[MS2] tetragonal AsFe2 [P4/nmm]: magnetization M = 0.29 μB per atom
[HSE] CdCl2-type Cl2Ni, structure from r2SCAN with the rVV10 vdW correction (remark: on the structure from r²SCAN+rVV10, of the electrons alone, at long wavelengths): index of refraction (n) = 1.90, double refraction = 0.229
[r²SCAN] monoclinic Br3Ga [P2_1/c]: average volume per atom = 34.9 Å³ per atom; vs experiment: volume = 32.76 Å³/atom (diffraction)
[G0W0 from HSE06] RbSn2Br5 [I4/mcm], on the r2SCAN+rVV10 structure: calculated E_gap = 4.09 eV; vs experiment: optical gap = 3.2 eV (powder, optical spectroscopy)
[optB86b-vdW] orthorhombic Ba5In4S7Te4 [Imm2]: average volume per atom = 31.4 Å³ per atom; vs experiment: volume = 31.43 Å³/atom (293 K, diffraction)
[DD-RSH-CAM with spin-orbit coupling] cooperite (PtS), structure relaxed at the r²SCAN level: calculated direct band gap = 1.64 eV; vs experiment: band gap = 0.64 eV (thermal gap)
[PBE0] monoclinic Al4BaSe7 [Pc], structure from r2SCAN with the rVV10 vdW correction: calculated direct band gap = 4.02 eV
[r2SCAN0] 1T-S2Zr (remark: of the electrons alone, at long wavelengths): index of refraction (n) = 2.51, double refraction = 0.738; vs experiment: refractive index = 1.74 (along c)
[DFT-LDA] NaCl-type SY: K_0 = 111 GPa; vs experiment: bulk modulus = 96.95 GPa (single crystal, from ultrasonic single-crystal elastic constants)
[HSEsol] NaO6Si2V pyroxene: μ_spin(V) = 1.50 μ_B
[r²SCAN] Zr2Co [I4/mcm]: average volume per atom = 18.6 Å³ per atom; vs experiment: volume = 18.62 Å³/atom (diffraction)
[revPBE+D3] monoclinic H2O7Ti3 [C2/m]: average volume per atom = 11.6 Å³ per atom; vs experiment: volume = 11.31 Å³/atom (300 K, diffraction)